Computed values

crystal	space group	method	result	experimental value
SnBiAsS	Pmm2	r2SCAN+rVV10	E_form -0.21 eV/atom	-
NbIrMgO₆	P4₂nm	r2SCAN meta-GGA	mean Bader charge on magnesium atoms 1.77 e; mean Bader charge on iridium atoms 2.13 e; mean Bader charge on niobium atoms 2.89 e; mean Bader charge on oxygen atoms -1.13 e	-
FeCoS₃	Cmc2₁	r2SCAN meta-GGA	Vzz(Co) -1.74 ×10²¹ V/m²; ηQ(Co) 0.51; Co quadrupolar coupling magnitude 17.7 MHz; highest nuclear quadrupole resonance frequency of cobalt 3.69 MHz; Vzz(Fe) 2.93 ×10²¹ V/m²; ηQ(Fe) 0.85	-
RbBePuSe3	P21/m	r2SCAN+rVV10	site-projected magnetic moment of Pu 4.81 μB	-
AmI₂	P2₁/c	r2SCAN+rVV10	atomic volume 39.0 Å^3/atom	volume 41.68 Å³/atom (diffraction)
Rh₃Pu₂P	R3̄m	r2SCAN meta-GGA	E_form -0.90 eV/atom	-
Hf₈Mg	I4/mmm	r2SCAN meta-GGA	volume-specific absorption cross-section σ_abs/V of a small sphere in H₂O (400–700 nm) 17 μm²/μm³; volume-specific absorption cross-section σ_abs/V of a small sphere in H₂O (700–1350 nm) 4.6 μm²/μm³	-
C₁₂H₆MnN₂O₄	C2/c	r2SCAN+rVV10	Bader volume averaged over Mn sites 10.4 Å3; Bader volume averaged over C sites 9.2 Å3; Bader volume averaged over O sites 16.2 Å3; Bader volume averaged over N sites 13.2 Å3; Bader volume averaged over H sites 6.1 Å3	-
AlZnScY	F4̄3m	r2SCAN meta-GGA	mean Bader charge on yttrium atoms 1.39 e; mean Bader charge on scandium atoms 1.37 e; mean Bader charge on zinc atoms -1.18 e; mean Bader charge on aluminum atoms -1.59 e	-
Mo₂BaTl₂O₈	R3̄m	r2SCAN meta-GGA	mean Bader charge on thallium atoms 0.84 e; mean Bader charge on barium atoms 1.69 e; mean Bader charge on molybdenum atoms 2.66 e; mean Bader charge on oxygen atoms -1.09 e	-
γ-eucryptite (LiAlSiO4)	Pc	r2SCAN shifted to the HSE06 gap	photon energy at which the direct absorption coefficient reaches 1 μm⁻¹ 7.99 eV; calculated offset of the absorption onset above the band gap 0.95 eV; photon energy at which the direct absorption coefficient reaches 10 μm⁻¹ 8.44 eV; coefficient of direct absorption for 589 nm light 0.00 per μm; maximum theoretical PV efficiency for a 0.5-micrometer-thick absorber (direct absorption only) 0.0 %	-
Sc₃ON₂	Immm	r2SCAN meta-GGA	mean Bader charge on scandium atoms 1.81 e; mean Bader charge on oxygen atoms -1.51 e; mean Bader charge on nitrogen atoms -1.95 e	-
Al₉Ca₂Ba	R3̄m	r2SCAN meta-GGA	DOS at EF 0.46 per eV per atom	-
BeRb₂O₂	C2/m	r2SCAN shifted to the HSE06 gap	refractive index extrapolated to infinite wavelength 1.61; high-frequency relative permittivity 2.59; RI at 589 nm 1.63; long-wavelength Δn 0.045; double refraction for 589 nm light 0.056; Abbe value 34	-
Na3Tl3MnBr8	R-3m	r2SCAN+U+rVV10	atomic volume 31.5 Å^3/atom	-
GaSr₂Si	Amm2	r2SCAN meta-GGA	lightness (L*) 71; colour parameter a* 6; colour coordinate b* -1; C*ab 6	-